compound, symmetry, system, expt., theory, result
tetragonal MgPd5P, No. 123, -, -, DFT-r2SCAN, atomic volume 15.1 Å³ per atom
layered perovskite Sr2Nb2O7, No. 36, -, -, DFT-HSE06, formation enthalpy -3.03 eV atom⁻¹
cubic Mn3CoSi, No. 198, (100) surface, -, DFT-r2SCAN, γ_surf 1.96 J m-2
rhombohedral TaBSe, No. 166, -, -, vdW-DF-cx, density 10.11 g cm⁻³; decomposition energy (negative if stable) -59 meV/atom; Fermi-level density of states 0.19 per eV per atom
monoclinic CaMgF4, No. 15, -, -, DFT-r2SCAN, density 3.18 g cm⁻³; decomposition energy (negative if stable) 36 meV/atom; E_coh 5.22 eV atom⁻¹
hexagonal Ba3CrN3, No. 176, -, -, DFT-r2SCAN, K0 34 GPa
triclinic ordered Ga1.5Al0.5O3, No. 2, -, "Ga1.5Al0.5O3 (alloy, monoclinic beta, C2/m): band gap 5.15 eV (film, XPS energy loss onset)", DFT-HSE06, theoretical min. direct gap 4.66 eV; theoretical band gap including spin-orbit coupling 4.63 eV
rhombohedral ScHfN2, No. 166, -, -, "Eliashberg theory (on r2SCAN's linear response, with PBEsol's spin-orbit correction)", "r2SCAN electronic specific heat coefficient γ, including any spin-orbit correction 2.95 mJ/(mol K²); r2SCAN superconducting critical temperature from the anisotropic Eliashberg equations with any spin–orbit coupling (SOC) correction applied 1.5 K; electron-phonon coupling parameter λel-ph 0.44; isotropic Eliashberg Tc 1.3 K; defect-free London length λL calculated with r2SCAN, including the spin-orbit correction if any 35 nm; ξ0 (clean limit, r2SCAN + any SOC correction) 689 nm"
monoclinic KTa2Te4, No. 12, -, -, r2SCAN+rVV10, atomic volume 29.6 Å³ per atom
orthorhombic VFeP, No. 62, -, -, DFT-r2SCAN, atomic volume 11.3 Å³ per atom
hexagonal GdRu3B2, No. 191, (21-30) surface, -, DFT-r2SCAN, γ_surf 2.32 J m-2
monoclinic Ge2Te3, No. 15, -, -, DFT-HSE06, formation enthalpy -0.07 eV atom⁻¹
orthorhombic Ca2ZrO4, No. 55, -, -, "a photodiode's simulation (drift-diffusion, with HSE06's gap and AMSET on r2SCAN's bands)", η × f_3dB 0.00 GHz; quantum efficiency η at λ = 266 nm 0.00 %
monoclinic BaSnI4, No. 13, (11-1) surface, -, DFT-r2SCAN, ionization potential (IP) 6.09 eV
triclinic Na2Ni3O5, No. 2, "double counting: following, bands: r2scan, kelvin: 600, wavelength: 633", -, r2SCAN+DMFT at 600 K with a U on the anions, 633 nm optical reflectivity within DMFT 15 %; DMFT absorption coefficient at 633 nm 5.8 per μm; photon energy at α = 5 × 10⁴ cm⁻¹ for an insulator in DMFT 1.8 eV; fraction of incident solar energy absorbed by the 200 nm insulating layer in DMFT 57.7 %
monoclinic Na2PO3, No. 12, -, -, DFT-HSE06, atomic volume 13.6 Å³ per atom
tetragonal ordered Hf0.875Zr0.125O2, No. 119, -, -, r2SCAN+rVV10, maximum acousto-optic figure of merit M2 for longitudinal waves 1.22 10⁻¹⁵ s³/kg; maximum Brillouin figure of merit n⁷p²/(ρv) 72.0 10⁻⁹ m² s/kg; pressure dependence of the mean index of refraction d⟨n⟩/dP 1.15 10⁻³ per GPa; highest photoelastic stress coefficient 3.92 per TPa
monoclinic Mg2AuTaO6, No. 11, -, -, "HSE06 with spin-orbit coupling where it matters, averaged at 300 K, over all directions", average hole effective mass (HSE06) 1.16 m_e
orthorhombic Ba3Au4Sn4, No. 71, -, -, DFT-PBEsol, density 8.88 g cm⁻³; decomposition energy (negative if stable) 34 meV/atom; Fermi-level density of states 0.51 per eV per atom
monoclinic Y4CoCu3, No. 6, (201) surface, -, DFT-r2SCAN, γ_surf 1.25 J m-2
tetragonal Sr4Cd3Tl, No. 139, -, -, DFT-r2SCAN, bulk resistivity at room temperature 32.4 micro-ohm cm
beta-VO(SO4), -, -, -, "r2SCAN+rVV10, with HSE06's ε∞", static relative permittivity 7.6
orthorhombic Sc2BiTe, No. 57, -, -, linear response in r2SCAN, electron-phonon coupling parameter λel-ph 0.21
Zr3TlO, Cmcm, -, -, DFT-PBEsol, ρ(300 K) for 8 nm × 8 nm wire 40.1 micro-ohm cm
Ba3P6O6N8, P-3, -, "volume 13.03 Å³/atom (297 K, diffraction)", DFT-HSE06, atomic volume 13.2 Å³ per atom
tetragonal ordered CuGa0.5Al0.5Te2, No. 82, -, "CuGa0.5Al0.5Te2 (alloy, I-42d): band gap 1.45 eV (nanostructure)", HSE06+D3, theoretical energy band gap 1.71 eV
triclinic Fe5(PO4)4, No. 2, -, -, "PBEsol+U, on the structure from r2SCAN+U", ε_inf 3.82
triclinic ZnAuF5, No. 2, -, -, DFT-r2SCAN, K0 39 GPa
scheelite SrWO4, I41/a, -, -, QSGW with the vertex, quasiparticle band gap from QSGW including vertex corrections 7.77 eV; lowest direct QP bandgap (QSGW incl. vertex correction) 7.77 eV
YAP (YAlO3), -, -, -, PBE0, magnetic moment per atom 0.00 μB/atom
defect chalcopyrite ZnAl2Te4, -, -, -, DFT-r2SCAN, ε_inf 7.25; minimum optical phonon frequency at q = 0 64 1/cm; top of the phonon spectrum at Γ with the LO–TO correction applied 335 1/cm
Ti3P-type Nb3Si, No. 86, (130) surface, -, DFT-r2SCAN, workfunction 3.89 eV